r²SCAN+rVV10 gives Ga3PSb2 [I4/mmm, #139] (on the lattice of In3PSb2) a computed band gap of 0.00 eV.
HSE predicts that Cs2LiYCl6 [P4/mmm] (P4/mmm order with 67% unlike pairs) has a computed band gap of 5.09 eV. In the lab, Cs2LiYCl6 (Fm-3m) shows a band gap of 7.5 eV (estimate from optical spectroscopy).
GGA-PBEsol gives Ge2GaSb3Te4Se4 [Cm] a computed band gap of 0.00 eV.
r²SCAN gives a nanosheet of Ge2SbScSe5 a computed band gap of 0.83 eV.
GW (G₀W₀@PBE) gives Ti3ZrO8 [P-4m2, #115] a computed band gap of 3.75 eV.
GW (G₀W₀@PBE) gives sulphur [P3_121, #152] a computed band gap of 4.32 eV. When S (orthorhombic, Fddd) is measured, the band gap is 2.6 eV.
PBE0 predicts that lead titanium oxide [P4mm, #99] has a computed band gap of 3.46 eV.
PW91 gives RhNi2AgAl4 [P4/mmm, #123] a computed band gap of 0.00 eV.
GGA-PBE gives CoMn [C2/m, #12] a computed band gap of 0.00 eV.
GGA-PBE predicts that a nanosheet of HfZrSe2Te2 (+2.4% biaxial strain in its plane) (remark: doubtful: the gap is so narrow that the bands may be crossed or inverted) has a computed band gap of 0.08 eV.
GW (G₀W₀@PBE) predicts that 4H-silicon carbide (+2.4% shear strain between [11-20] and [1-100]) has a computed band gap of 2.87 eV. When unstrained SiC (4H, P63mc) is measured, the band gap is 3.2 eV (300 K).
r²SCAN predicts that CuCdInO3 [P3m1, #156] (at 15 GPa) has a computed band gap of 0.00 eV.
optB88-vdW gives SnBrI [P3m1, #156] a computed band gap of 1.95 eV.
GGA-PBEsol gives Zr5CN4 [C2/m] (+3% biaxial strain in the (001) plane, other dimensions held) a computed band gap of 0.00 eV.
GGA-PBE predicts that C15 ZrZn2 [Fd-3m] (-1% uniaxial strain along [001]) has a computed band gap of 0.00 eV. When unstrained ZrZn2 (Fd-3m) is measured, the band gap is 0 eV (a metal, no gap).
DFT-LDA gives Bi2PtSnO6 [R-3, #148] a computed band gap of 0.00 eV.